When LiPbLuF6 in P-6 is calculated with hybrid DFT (HSE06), the average volume per atom is 13.0 Å³ per atom.
When monoclinic Na2AgHgF6 in P2_1/c is calculated with DFT (r2SCAN), the average volume per atom is 14.6 Å³ per atom.
When orthorhombic Na3Al2Sn2Bi in Cmc2_1 is calculated with r2SCAN+rVV10, the total magnetic moment per atom is 0.00 μ_B/atom.
When orthorhombic YPtGe in Imm2 is calculated with DFT (r2SCAN), the formation energy from the elements is -1.21 eV atom⁻¹.
We ran DFT (PBE) on tetragonal Ta3W5Ni2 in P4mm and found that its ρ_calc is 16.74 g/cm³, its energy relative to the most stable decomposition products is 16 meV atom⁻¹, its cohesive energy is 7.74 eV atom⁻¹ and its density of states at the Fermi level is 0.49 per eV per atom.
When hexagonal Na5Pd3Pb4 in P-62m is calculated with DFT (r2SCAN), the total magnetic moment per atom is 0.00 μ_B/atom.
Measurements on LuIr2 (Fd-3m) find a volume of 17.18 Å³/atom (diffraction). When LuIr2 in R-3m is calculated with DFT (PBE), the average volume per atom is 17.6 Å³ per atom.
We ran DFT (r2SCAN) on Bi4NiCoO8 in P4/n and found that its ρ_calc is 8.62 g/cm³, its energy relative to the most stable decomposition products is 38 meV atom⁻¹ and its cohesive energy is 4.17 eV atom⁻¹.
When tetragonal BaSrSnO4 in P4/nmm is calculated with hybrid DFT (HSE06), the calculated bandgap energy is 4.52 eV.
We ran r2SCAN+U on GdScWO6 in P321 (remark: the magnetic order is undecided) and found that its max. atomic moment is 6.82 μ_B, its magnetisation μ0M is 0.71 T and its energy of the lowest non-ferromagnetic order relative to the ferromagnetic state is 0.0 meV per magnetic atom.
In experiments on Tl2CdSnTe4 (I-42m), the volume is 32.02 Å³/atom (175 K, diffraction). We ran hybrid DFT (HSE06) on Tl2CdSnTe4 in I-42m and found that its average volume per atom is 34.0 Å³ per atom.
We ran DFT (r2SCAN) on tetragonal MnNi2CuH in P4/mmm and found that its calculated bandgap energy is 0.00 eV.
When Rb2Pb2Se3 in R3 is calculated with r2SCAN+rVV10, the ρ_calc is 5.72 g/cm³, the energy relative to the most stable decomposition products is 6 meV atom⁻¹ and the cohesive energy is 3.23 eV atom⁻¹.
We ran r2SCAN linear response on Sr2CrOsO6 in R-3 (transition: Curie) and found that its paramagnetic Curie temperature θp from linear-response theory is -879 K and its width of the magnon spectrum calculated by linear response is 167 meV.
When orthorhombic K2TiS3 in Cmc2_1 is calculated with DFT (PBE), the average volume per atom is 27.3 Å³ per atom.
We ran r2SCAN+rVV10 on triclinic CsMn2Cl6 in P-1 and found that its average volume per atom is 26.4 Å³ per atom.
When tetragonal UCo2B2 in I4/mmm is calculated with DFT (r2SCAN), the shear modulus G is 123 GPa and the E-modulus is 289 GPa.
We ran DFT (r2SCAN) on tetragonal NaCuAlF6 in P4mm and found that its total magnetic moment per atom is 0.00 μ_B/atom.
We ran PBEsol+DMFT at 600 K with a fixed double counting on tetragonal CaFeGe in P4/nmm (double counting: fixed, kelvin: 600) and found that its relative DMFT spectral weight of the magnetic ions at the poorer gap edge (taken as 0 for no gap or a gap set by a wide band) is 0.0 %.
We ran DFT (r2SCAN) on hexagonal GdFe3B2 in P6/mmm and found that its max. atomic moment is 7.31 μ_B, its magnetisation μ0M is 0.35 T, its absolute value of the spin polarization at EF is 55 % and its energy of the lowest non-ferromagnetic order relative to the ferromagnetic state is -104 meV per magnetic atom.
When orthorhombic SmScO3 in Pnma is calculated with DFT (PBE), the ρ_calc is 6.25 g/cm³ and the energy relative to the most stable decomposition products is -1 meV atom⁻¹.
We ran DFT (r2SCAN) on tetragonal Ti2Os4GaAs in P4/mmm and found that its total magnetic moment per atom is 0.00 μ_B/atom.
When monoclinic InNb(PO4)2 in C2/m is calculated with DFT (r2SCAN), the ρ_calc is 3.50 g/cm³, the energy relative to the most stable decomposition products is 78 meV atom⁻¹ and the cohesive energy is 5.55 eV atom⁻¹.
We ran DFT (r2SCAN) on orthorhombic KNaCdTe2 in Cccm and found that its average volume per atom is 35.1 Å³ per atom.